C4H3N3O4 (P21/c): calculated and measured properties

Volume
- calculated, r2SCAN+rVV10: 9.64 Å³/atom
- measured: 10.31 Å³/atom (295 K, diffraction)